When unstrained InP (zinc blende (B3), F-43m) is measured, the highest zone-centre phonon is 306.9 cm⁻¹ (confocal micro-Raman). When rock-salt InP (space group Fm-3m) (-2.25% uniaxial strain along [111]) is calculated with DFT-HSE06 (remark: without LO-TO splitting), the top optical phonon is 158 cm-1.
We ran rVV10 on rhombohedral GeGa2Te4 (space group R-3m, no. 166) (remark: without LO-TO splitting) and found that its top optical phonon is 167 cm-1.
We ran MACE-MPA-0 (machine-learned potential) on tetragonal intermetallic ScZrIr2 (space group P4/mmm, no. 123) (remark: doubtful: it relaxed to a cell whose proportions differ from the given one's by over 8%; without LO-TO splitting) and found that its top optical phonon is 265 cm-1.
We ran SevenNet-l3i5 (machine-learned potential) on orthorhombic Hf2NbCN2 (space group Imm2, no. 44) (remark: without LO-TO splitting) and found that its top optical phonon is 646 cm-1.
We ran PET-OMAD-S (machine-learned potential) on tetragonal intermetallic HfZrZnIn (space group P4mm, no. 99) (remark: without LO-TO splitting) and found that its top optical phonon is 202 cm-1.
When tetragonal InBi (indium monobismuthide) (space group P4/nmm, no. 129) is calculated with rev-vdW-DF2 (remark: without LO-TO splitting), the top optical phonon is 113 cm-1.
We ran DFT-r2SCAN on rhombohedral Ga5P2As2Sb (space group R3m, no. 160) (remark: without LO-TO splitting) and found that its top optical phonon is 371 cm-1.
When orthorhombic intermetallic NbPd2 (space group Immm, no. 71) ((100) biaxial strain, ε = -1%) is calculated with DFT-PBEsol (remark: without LO-TO splitting), the top optical phonon is 209 cm-1.
We ran DFT-HSE06 on orthorhombic calcium strontium sulfide CaSr3S4 (space group Cmmm, no. 65) (remark: without LO-TO splitting) and found that its top optical phonon is 262 cm-1.
We ran DFT-r2SCAN on tetragonal BaHgAsH (space group P4/nmm, no. 129) (remark: without LO-TO splitting) and found that its top optical phonon is 772 cm-1.
When monoclinic Be2F3I (space group Cm, no. 8) is calculated with HSE06+D3 (remark: without LO-TO splitting), the top optical phonon is 1030 cm-1.
We ran DFT-PBEsol on tetragonal Sc2SiO5 (scandium monosilicate) (space group I4_1/amd, no. 141) (remark: without LO-TO splitting) and found that its top optical phonon is 946 cm-1.